- 2H-WSe2 (P63/mmc): HSEsol (remark: without LO-TO splitting) highest zone-center phonon frequency 324 cm⁻¹ [expt.: highest zone-centre phonon 310 cm⁻¹ (resonant Raman scattering)]
- CdP4 (P21/c): BLYP formation energy -0.1 eV per atom
- tetragonal Na3PS4: r2SCAN+rVV10 (remark: the highest polar mode's) TO phonon at Γ 561 cm⁻¹
- Ag2VI3O11 (Pbca): PBE+D3 calculated band gap 0.9 eV
- Bi2Fe4O9 (Pbam, No. 55): PBE formation energy -1.3 eV per atom
- Heusler Ni2MnSn (Fm-3m, No. 225): BEEF-vdW, with its ensemble's spread formation energy -0.2 eV per atom [expt.: formation enthalpy -119 kJ/mol, or -0.308 eV per atom (give or take 0.03, by high-temperature direct reaction calorimetry)]
- cubic Laves phase GdIr2: optB88-vdW volume 18 Å³ per atom [expt.: volume 17.93 Å³/atom (diffraction)]
- Ag2In2GeSe6 (Cc), on the r2SCAN+rVV10 structure: HSE06 with spin-orbit coupling calculated band gap 1.3 eV [expt.: optical gap 1.59 eV (single crystal, 200 K)]
- chalcopyrite LiGaTe2 (I-42d, No. 122), structure relaxed with r2SCAN+rVV10: G0W0 from PBE calculated band gap 2.7 eV [expt.: band gap 2.41 eV (chalcopyrite, single crystal, 298 K)]
- grossular (Ca3Al2Si3O12): PBEsol static dielectric constant 9 [expt.: static permittivity 8.53 (grossular, 298 K)]
- K2Mo3O10 (C2/c, No. 15): PBE+D3 static dielectric constant 9 [expt.: static permittivity 5.6 (ceramic, microwave frequency, sintered at 520 °C)]
- B-type Sm2O3: PBE lattice constant a 14.394 Å, lattice constant c 8.914 Å, cell angle β 100.28 degrees [expt.: a = 14.16, b = 3.621, c = 8.84 Å (powder X-ray diffraction, on the paper's own axes)]
- CsCl-type MgAg: vdW-DF3-opt2 elastic constant C33 86.7 GPa, elastic constant C44 50.2 GPa, elastic constant C66 50.2 GPa [expt.: C44 49.4 GPa (beta', single crystal, 200 K)]
- V2AlC MAX phase: vdW-DF2 bulk modulus 154 GPa [expt.: bulk modulus 152 GPa (sound velocities)]
- monazite LaPO4: revPBE+D3 static dielectric constant 13 [expt.: static permittivity 11.1 (ceramic, at microwave frequency)]
- rhombohedral CrBr3: HSEsol lattice constant a 6.300 Å, lattice constant c 19.277 Å [expt.: a = 6.308 Å (BiI3 type)]